Cs2SrF4 (space group I4/mmm, no. 139) | SevenNet-l3i5 (machine-learned potential) | volume: 25.0 A^3/atom
NbGe2 (space group I4/mmm, no. 139), (001) in-plane biaxial strain of -1.5% | r²SCAN+D3(BJ)-ATM+SOC | volume: 15.7 A^3/atom
δ-MoN (space group P6_3mc, no. 186), pressure: 15 GPa | DFT (PBEsol) | volume: 9.5 A^3/atom; vs experimental value: MoN (P63mc) at ambient pressure: volume = 10.01 Å³/atom (diffraction)
PbSnS3 (space group Cmcm, no. 63) | HSE12+SOC | volume: 23.8 A^3/atom
CdCu (space group P4/mmm, no. 123) | DFT (PBEsol) | volume: 15.4 A^3/atom
Si3Ge5 (space group R3m, no. 160) | HSE06 hybrid DFT | volume: 21.7 A^3/atom
CrPtGa (space group P3m1, no. 156) | MACE-MPA-0 (machine-learned potential) | volume: 14.6 A^3/atom
Sc4AgGa2In (space group R-3m, no. 166), pressure: 12 GPa | DFT (PBEsol) | volume: 17.4 A^3/atom
Ti5MoCo4 (space group P4/mmm, no. 123) | SOGGA | volume: 13.1 A^3/atom
LuTlSe2 (space group R-3m, no. 166) | DFT (PBEsol) | volume: 26.8 A^3/atom
TaWCo6 (space group I4mm) | GAM | volume: 11.8 A^3/atom
1T-NbS2 (space group P-3m1, no. 164), uniaxially strained by +1.2% along [1-100] | GFN1-xTB (tight binding) | volume: 15.4 A^3/atom
CSe2 (space group P4_2/mnm, no. 136), pressure: 2 GPa | r²SCAN+D3(BJ) | volume: 25.2 A^3/atom
PbS3 (space group P2_1/m, no. 11), pressure: 1.5 GPa | r²SCAN+rVV10 | volume: 23.8 A^3/atom
Hf2TiCrN4 (space group Imma, no. 74), ordered, space group Imma, 46% unlike pairs | DFT (PBEsol) | volume: 10.1 A^3/atom
Ga3Al3N4P2 (space group P3m1, no. 156), uniaxially strained by -1.5% along [11-20] | r2SCAN meta-GGA | volume: 13.4 A^3/atom
Ti4HfSiN2 (space group P-6m2, no. 187) | DFT (PBEsol) | volume: 13.2 A^3/atom
Mn5Pt4Au (space group P4/mmm) | HSE12s (remark: not the ground state) | volume: 15.9 A^3/atom
ZrNbW4Cr2N4 (space group I4mm), -2.4% uniaxial strain along [001] | DFT (PBEsol) | volume: 11.4 A^3/atom
Ir2Ni2Ge3Si (space group Pm, no. 6) | r2SCAN meta-GGA | volume: 14.4 A^3/atom
Mo3W3Sn2 (space group R-3, no. 148) | DFT (PBEsol) | volume: 16.4 A^3/atom
YGaCl6 (space group Fm-3m, no. 225) | LAK | volume: 31.4 A^3/atom
PbSn4S5 (space group R-3m) | r2SCAN meta-GGA | volume: 24.9 A^3/atom
CoNi4 (space group I4/mmm, no. 139) | DFT (PBEsol) | volume: 10.4 A^3/atom